Crystal & Space group & System & Theory & Calculated smallest direct gap [eV] & experiment \\
\hline
SrBeSbH & P3m1 & +3% uniaxial strain along [0001], other dimensions held & r2SCAN+rVV10 & 2.384 & - \\
orthorhombic Ag$_2$S & No. 63 & - & TASK & 2.063 & Ag2S (monoclinic phase I (distorted anti-PbCl2 type), P21/c): band gap 0.9 eV (synchrotron IR transmission) \\
tetragonal AlBN$_2$ & No. 115 & at 2.5 GPa & r2SCAN meta-GGA & 3.695 & - \\
tetragonal In$_2$Ga$_2$AlP$_5$ & No. 119 & on the lattice of In2Ga2AlAs5 & DFT (PBEsol) & 0.637 & - \\